DFT results

ScIn2Al (P4/mmm, #123) (keeping the YIn2Al lattice) was studied in HSE12s, where its density of states N(E) averaged over approximately E_F ± 0.2 eV equals 0.525 states/eV per atom.
Within LDA, TiZn2Sn (P4/mmm, #123) is found to have a density of states N(E) averaged over approximately E_F ± 0.2 eV of 0.314 states/eV per atom and a Fermi-surface average of v_F of 6.037 10⁵ m/s.
Ir3Rh (P4/mmm) was studied in r2SCAN, where its density of states N(E) averaged over approximately E_F ± 0.2 eV equals 0.980 states/eV per atom, its Fermi-surface average of v_F equals 5.796 10⁵ m/s, its direction-averaged Drude plasma frequency equals 9.547 eV, its Drude plasma frequency for light polarized in the basal plane equals 9.692 eV, its intraband plasma energy for polarisation parallel to the c axis equals 9.249 eV and its (ρλ)_avg over directions equals 4.088 10⁻¹⁶ Ω m².
Ta2SiP3 (P-4m2, #115) (keeping the Hf2SiP3 lattice) was studied in LDA, where its density of states N(E) averaged over approximately E_F ± 0.2 eV equals 0.305 states/eV per atom.
Within MGGAC, Nb (Fddd) is found to have a density of states N(E) averaged over approximately E_F ± 0.2 eV of 1.038 states/eV per atom and a Fermi-surface average of v_F of 5.849 10⁵ m/s.
Ba2HfTiRh2As4 (C222, #21) was studied in HISS+SOC, where its density of states N(E) averaged over approximately E_F ± 0.2 eV equals 0.303 states/eV per atom.
Within HSE06, CaCu3Ge (P4mm, #99) is found to have a density of states N(E) averaged over approximately E_F ± 0.2 eV of 0.305 states/eV per atom.
Ag5Al (P4/mmm) (+0.75% uniaxial strain along [100]) was studied in r2SCAN+rVV10, where its density of states N(E) averaged over approximately E_F ± 0.2 eV equals 0.274 states/eV per atom.
Within HSE06, BaNiPF (P4/nmm, #129) (+1.6% (001) biaxial strain) is found to have a density of states N(E) averaged over approximately E_F ± 0.2 eV of 0.276 states/eV per atom.
Within r2SCAN, Fe2Pd3Ni (C2/m, #12) is found to have a density of states N(E) averaged over approximately E_F ± 0.2 eV of 0.700 states/eV per atom, a spin polarization ratio near the Fermi energy of -66.29 % and a maximum local spin moment of 3.450 μB.
Experiment gives Mo (Im-3m) a product of resistivity and mean free path of 7.7 10⁻¹⁶ Ω m² (film, 295 K, by Fuchs' model, Fuchs-Sondheimer fit of resistivity against thickness). Experiment gives unstrained Mo (Im-3m) a plasma energy of 7.5 eV and a plasma energy of 7.46 eV (Drude fit by eye to infrared optical constants). body-centered cubic molybdenum (-3% [001] uniaxial strain) was studied in AM05, where its density of states N(E) averaged over approximately E_F ± 0.2 eV equals 0.631 states/eV per atom, its Fermi-surface average of v_F equals 8.024 10⁵ m/s, its direction-averaged Drude plasma frequency equals 9.004 eV, its Drude plasma frequency for light polarized in the basal plane equals 8.945 eV, its intraband plasma energy for polarisation parallel to the c axis equals 9.120 eV and its (ρλ)_avg over directions equals 5.684 10⁻¹⁶ Ω m².
Within r2SCAN+SOC, Mg2Y3In (P-3m1, #164) is found to have a density of states N(E) averaged over approximately E_F ± 0.2 eV of 0.814 states/eV per atom.
Ti4AuZnC2 (P-6m2) was studied in AM05 (remark: doubtful: the average over energy may be far from the value at the Fermi level itself, and can even change the other way), where its density of states N(E) averaged over approximately E_F ± 0.2 eV equals 0.720 states/eV per atom.
Within HSE06, Nb2WMo (P4/mmm) is found to have a density of states N(E) averaged over approximately E_F ± 0.2 eV of 0.584 states/eV per atom and a Fermi-surface average of v_F of 7.160 10⁵ m/s.
BaBe2As2 (I4/mmm) (on the lattice of BaBe2P2) was studied in optB88-vdW, where its density of states N(E) averaged over approximately E_F ± 0.2 eV equals 0.042 states/eV per atom.
MoRu3RhAl3 (Amm2, #38) was studied in r2SCAN, where its density of states N(E) averaged over approximately E_F ± 0.2 eV equals 0.197 states/eV per atom.